Ba4Au3Ge20 (Pm-3n): calculated and measured properties

Poisson's ratio
- experiment: 0.26 (298 K, resonant ultrasound spectroscopy)
- calculated, r2SCAN: 0.3

Lattice constant a
- experiment: 10.797 Å (clathrate type I, 298 K)
- experiment: 10.799 Å (diffraction)
- calculated, r²SCAN+rVV10: 10.79 Å
- calculated, optB88-vdW: 10.92 Å
- calculated, LDA: 10.67 Å
- calculated, rVV10: 11.06 Å
- calculated, HSE06: 10.85 Å
- calculated, SCAN: 10.79 Å
- calculated, PBE: 10.97 Å
- calculated, BEEF-vdW: 11.06 Å
- calculated, PBE+D3: 10.83 Å
- calculated, optB86b-vdW: 10.88 Å
- calculated, r2SCAN: 10.84 Å
- calculated, PBE0: 10.84 Å
- calculated, rev-vdW-DF2: 10.89 Å
- calculated, PBEsol: 10.78 Å